Computed values

compound  space group  system  functional  remark  calculated energy band gap [eV]  experimental value
delafossite CuGaO2  R-3m  under an applied pressure of 5 GPa  r²SCAN  -  1.42  CuGaO2 (R-3m) at ambient pressure: band gap = 2.55 eV (powder, optical absorption)
PtS2Se2Zr  C2/m  -  GW (G0W0 from HSE06)  -  1.23  -
BrClH2Na4O2  Pm  under uniaxial strain of -1% in the [010] direction  HSE  -  4.83  -
GeSi7  R3  in the SnSi7 lattice  r²SCAN  -  0.00  -
AsGaO4  Cmmm  -  LDA  -  0.90  -
MnBeZn2O4  I-42m  -  GW (G0W0 from r2SCAN)  -  2.14  -
AgGa2Hf3  P4/mmm  -  GGA-PBEsol  -  0.00  -
GeSeSnTe  Cm  -  r²SCAN  -  0.36  -
HfS4Zr  P-3m1  (2,2) superlattice  LC-ωPBE  -  6.36  -
CsLaO2  R3m  -  GGA-PBEsol  -  2.97  -
InN3Sc2  P-3m1  under uniaxial strain of +1% in the [0001] direction  rSCAN  -  1.34  -
Cu3Rh2  R-3m  +1.5% equibiaxial strain in (0001)  SG4  -  0.00  -
CsF6Os  R-3m  in the FrOsF6 lattice  r²SCAN  -  2.16  -
Ag2BrCl  Cmmm  -  AM05  -  1.12  -
rhombohedral Al4C3  R-3m  +5.4% shear strain between [0001] and [11-20]  PBEsol0  -  2.72  unstrained Al4C3 (R-3m): band gap = 2.3 eV (single crystal, optical absorption)
Pb3STe3Zn  R3m  in the Pb3CdSTe3 lattice  optB86b-vdW  doubtful: the cells may differ in a second way, such as a distortion that only some of them made, so their differences needn't come from the stated change  0.41  -